First-principles data

With DFT-PBEsol, we obtain for CuFe (P-6m2) a net spin moment of 1.17 μB/atom. When CuFe (alloy, Fm-3m) is measured, the saturation moment per atom is 1.162 μB (0 K, saturation magnetization).
Calculations on LaCrGe3 (P63/mmc) (spins alternating (10-10) planes) with DFT-PBE yield a net spin moment of 0.00 μB/atom. In experiments on LaCrGe3 (hexagonal, P63/mmc), the saturation moment per atom is 0.24 μB (magnetization).
With DFT-HSE06, we obtain for rock-salt NdS a net spin moment of 1.62 μB/atom.
Calculations on L10 NiPt (#123) (AFM, alternating (110) planes) with DFT-PBEsol yield a net spin moment of 0.00 μB/atom. In the lab, Ni0.5Pt0.5 (alloy, Fm-3m) shows a saturation moment per atom of 0.22 μB (average moment per atom).
With DFT-PBEsol, we obtain for Mo2TiCrN4 (#10) a net spin moment of 0.00 μB/atom.
With DFT-r2SCAN, we obtain for CrFe3O6 (#146) (+2% (0001) biaxial strain) a net spin moment of 0.20 μB/atom.
Calculations on Li3Fe3PdO8 (R-3m) (+1.6% biaxial strain in the (0001) plane, other dimensions held) with AM05+U yield a net spin moment of 1.00 μB/atom.
With TPSS, we obtain for HfV2IrO8 (#12) a net spin moment of 0.08 μB/atom.
With PBE+rVV10L, we obtain for SnV3Ge4 (#215) a net spin moment of 0.36 μB/atom.
With DFT (LDA), we obtain for B2 TiAu (#221) a net spin moment of 0.00 μB/atom.
With PBE+U, we obtain for Eu5CuSb3 (#193) a net spin moment of 3.89 μB/atom.
Calculations on Ti2FeAlO6 (Pmm2) with r2SCAN+rVV10 yield a net spin moment of 0.60 μB/atom.
With DFT-PBEsol, we obtain for CsFeS2 (#71) a net spin moment of 0.00 μB/atom.
Calculations on FeB (#62) (-3% strain applied along the [100] axis) with MS2 yield a net spin moment of 0.55 μB/atom. When unstrained FeB (FeB type, Pnma) is measured, the saturation moment per atom is 0.56 μB (bulk magnetic measurements).
With DFT-PBEsol, we obtain for Y3Ni13B2 (#191) (3 GPa) a net spin moment of 0.05 μB/atom. In experiments on Y3Ni13B2 (phase not stated) at ambient pressure, the saturation moment per atom is 0.0139 μB (5 K, in 5 T, weak ferromagnetism).
With AM05, we obtain for MnNbP2 (#164) (4.5 GPa) a net spin moment of 0.37 μB/atom.
With DFT-PBEsol, we obtain for a two-dimensional (2D) nanosheet of MnSb2F12 (uniaxial strain of +1.5% in the sheet plane, transverse to the shortest primitive vector) a net spin moment of 0.33 μB/atom.
Calculations on TiCo2Ga (#123) (lattice fixed to that of TiCo2Al) with DFT-PBEsol yield a net spin moment of 0.17 μB/atom. In experiments on unstrained TiCo2Ga (L2_1, Fm-3m), the saturation moment per atom is 0.205 μB.
With DFT-r2SCAN, we obtain for Sr2TiRuO6 (I4/m) (on the lattice of Sr2HfRuO6) a net spin moment of 0.20 μB/atom.
Calculations on GdGa2AlO6 (#146) (+1.5% [0001] uniaxial strain, lateral dimensions fixed) with DFT-PBEsol yield a net spin moment of 0.70 μB/atom.
Calculations on Ta4NiP (P4/mcc) with DFT-PBE yield a net spin moment of 0.00 μB/atom.
With DFT-r2SCAN, we obtain for half-Heusler DyPtBi a net spin moment of 1.63 μB/atom.
With DFT-PBE, we obtain for CoAl (#166) a net spin moment of 0.36 μB/atom.
Calculations on NiCdO4 (#38) with vdW-DF-C09 yield a net spin moment of 0.04 μB/atom.
With DFT-r2SCAN, we obtain for HgCo3OF6 (#36) a net spin moment of 0.00 μB/atom.
Calculations on MnPdNiGe (#216) with DFT-PBEsol yield a net spin moment of 0.98 μB/atom.
With DFT-PBE, we obtain for ZrCrN2 (#123) a net spin moment of 0.72 μB/atom.
With DFT-PBE, we obtain for FeCo (#221) (lattice fixed to that of TiCo) a net spin moment of 2.36 μB/atom. In experiments on unstrained FeCo (Pm-3m), the saturation moment per atom is 2.42 μB (ordered alloy).
With DFT-r2SCAN, we obtain for Nd2CoO4 (#69) (remark: not the ground state) a net spin moment of 0.00 μB/atom.
With DFT-PBE, we obtain for VC (#225) (lattice fixed to that of TaC) a net spin moment of 0.00 μB/atom.
Calculations on Mn2Re2O7 (#141) with DFT-r2SCAN yield a net spin moment of 0.00 μB/atom.
With DFT (LDA), we obtain for Fe3CoB2 (#42) ((010) in-plane biaxial strain of +1.6%, no out-of-plane cell relaxation) a net spin moment of 0.92 μB/atom.